Task: estimate the PBEsol result for a neutral Se vacancy in BaAl2Se2Te2 [Cccm] (28-atom cell, from the pure elements).
Answer: defect formation energy 3.07 eV

Task: estimate the HSE06 result for a neutral Sb_Sc center (next to 4 Sb and 2 Se) in orthorhombic Sc₄Sb₃Se [Cmmm] (32-atom cell, from the pure elements) (remark: doubtful: it includes the strain energy of another functional's geometry).
Answer: defect formation energy 3.48 eV

Q: What does PBEsol give for tetragonal hafnium oxide?
A: The volume is 11.0 Å^3/atom.
In experiments on HfO2 (P21/c), the volume is 11.53 Å³/atom (diffraction).

Q: What does r2SCAN give for orthorhombic Ca₂MgTe₂S [Immm]?
A: The ΔE_f is -1.73 eV atom⁻¹.

Task: estimate the HSE06 result for Pt2PdB [Cmcm].
Answer: computed bandgap energy 0.00 eV

Q: What does MS1 give for a freestanding sheet of rhombohedral SiBiTe₃ [R3̄] (1 layer)?
A: The electron affinity is 3.78 eV.

Q: What does rev-vdW-DF2 give for a F_B center in tetragonal Mg₂Ir₅B₂As [P4/mbm] (1 in 12) (remark: doubtful: it includes the strain energy of another functional's geometry)?
A: The substitution energy E_sub is 1.44 eV.

Q: What does PET-OMat-S (machine-learned potential) give for triclinic Cd₄P₇Te [P1] (far pair)?
A: The pair interaction energy (negative = attractive) is 0.045 eV.

Q: What does vdW-DF-C09 give for a (100) slab of tetragonal RbLiSe [P4/nmm] (6.8 Å film)?
A: The electron affinity is 1.89 eV.

Q: What does r2SCAN+rVV10 give for Fe substituting for Co (9-fold site) in Y6Co2Zn [Immm] (1 in 8)?
A: The N(E) within ~0.4 eV of E_F is 0.959 states/eV per atom, the spin polarisation of the electronic states near the Fermi level is -17.38 %, the net spin magnetic moment per cell is 2.054 μB and the largest local spin magnetic moment μ_spin is 2.371 μB.

Task: estimate the HSE06 result for a neutral V_Sr center in cubic Sr₂TiOsO₆ [Fm3̄m] (40-atom cell) (remark: doubtful: the run may have ended in a false, metastable or unconverged electronic or spin state).
Answer: N(E) within ~0.4 eV of E_F 0.354 states/eV per atom

Task: estimate the HSE06 result for a (001) slab of tetragonal Mg₄YPt₂ [P4₂/mnm] (8.9 Å film).
Answer: work function φ 3.81 eV

Task: estimate the r2SCAN result for a (112̄0) slab of rhombohedral CdHg₃S₂Te₂ [R3m] (10.9 Å film).
Answer: electron affinity 4.64 eV

Q: What does r2SCAN give for an As_Ge center in hexagonal ScZnGe [P6₃/mmc] (1 in 12)?
A: The N(E) within ~0.4 eV of E_F is 0.252 states/eV per atom.

Q: What does r2SCAN give for a (110) slab of tetragonal MgY₅Sc₄ [P4/mmm] (4.9 Å film)?
A: The work function φ is 2.77 eV.

Q: What does PBEsol give for cubic Li₄Mg₄BiAs₃ [P4̄3m]?
A: The ΔE_f is -0.64 eV atom⁻¹.

Task: estimate the MACE-MPA-0 (machine-learned potential) result for monoclinic FeCo₂Pd₂ [Cm] (remark: doubtful).
Answer: volume 13.3 Å^3/atom

Q: What does HSE06 give for a neutral V_Ni center in orthorhombic Y₅Ni₂As [Fmmm] (32-atom cell)?
A: The N(E) within ~0.4 eV of E_F is 0.655 states/eV per atom.

Task: estimate the r2SCAN+rVV10 result for a neutral Oᵢ center in cubic Cs₃SO₄F [P4̄3m] (36-atom cell, from the pure elements) (remark: doubtful: it includes the strain energy of another functional's geometry).
Answer: defect formation energy 2.99 eV

Task: estimate the PBEsol result for a (010) slab of monoclinic V₂Ti₂O₇ [C2/m] (12.8 Å film).
Answer: E_surf 0.95 J/m2

Q: What does PBEsol give for a N_O center (next to 2 Ti) in trigonal Ba₃Ti₂PbO₉ [P3̄m1] (1 in 18)?
A: The unit cell dimension a is 5.753 Å, the length of lattice vector c is 7.077 Å, the average bond length at the dopant site (2 nearest neighbors) is 2.030 Å and the volumetric strain based on volume per atom is 0.656 %.

Task: estimate the r2SCAN+rVV10 result for a neutral Ni vacancy in LaNiSiN [P4/nmm] (32-atom cell, from the pure elements).
Answer: defect formation energy 2.20 eV

Task: estimate the HSE06+D3(BJ) result for a neutral V_Mo center (next to 2 Mo, 5 Se and 1 Te) in monoclinic Mo₂Se₃Te [Pm] (24-atom cell) (remark: doubtful: the average over energy may be far from the value at the Fermi level itself, and can even change the other way).
Answer: N(E) within ~0.4 eV of E_F 0.099 states/eV per atom

Q: What does LDA give for a (100) slab of tetragonal V₃Si₂ [P4/mbm] (6.3 Å film)?
A: The N(E) within ~0.2 eV of E_F is 1.166 states/eV per atom.

Task: estimate the LDA result for Sc6GeTe3S2 [C2].
Answer: N(E) within ~0.4 eV of E_F 0.519 states/eV per atom

Task: estimate the MS0 result for a neutral V_Si center (next to 3 Co and 1 Ni) in rhombohedral HfCoNiSi₃ [R3m] (24-atom cell, from the pure elements) (remark: doubtful: it includes the strain energy of another functional's geometry).
Answer: defect formation energy 1.71 eV

Task: estimate the PET-OMat-S (machine-learned potential) result for tetragonal CaIrNiP₂ [I4̄m2].
Answer: stiffness matrix element C44 71.47 GPa, VRH Poisson's ratio 0.338, polycrystalline longitudinal elastic wave velocity v_l 4.858 km/s, transverse wave speed c_T in a polycrystalline solid 2.405 km/s and θ_D^el 323.3 K

Q: What does HISS give for a (101) slab of tetragonal ScTa₄Fe₅ [P4/mmm] (8.9 Å film) (remark: doubtful)?
A: The work function φ is 3.84 eV.

Task: estimate the PBEsol result for the (10-10) surface of Ti3N [R-3c] (5.9 Å film).
Answer: computed bandgap energy 0.00 eV

Q: What does HSE06 give for A15 V₃Ge [Pm3̄n]?
A: The N(E) within ~0.4 eV of E_F is 0.922 states/eV per atom.

Q: What does BLYP give for a neutral Cᵢ center in triclinic Sc₂Hf₂N₃ [P1̄] (28-atom cell, from the pure elements) (remark: doubtful: it includes the strain energy of another functional's geometry)?
A: The defect formation energy is -2.21 eV.

Q: What does r2SCAN give for In substituting for Ge (site 3 of 3) in Y2Pt3AlGe4 [P-4m2] (1 in 16) (remark: doubtful)?
A: The N(E) within ~0.4 eV of E_F is 0.297 states/eV per atom.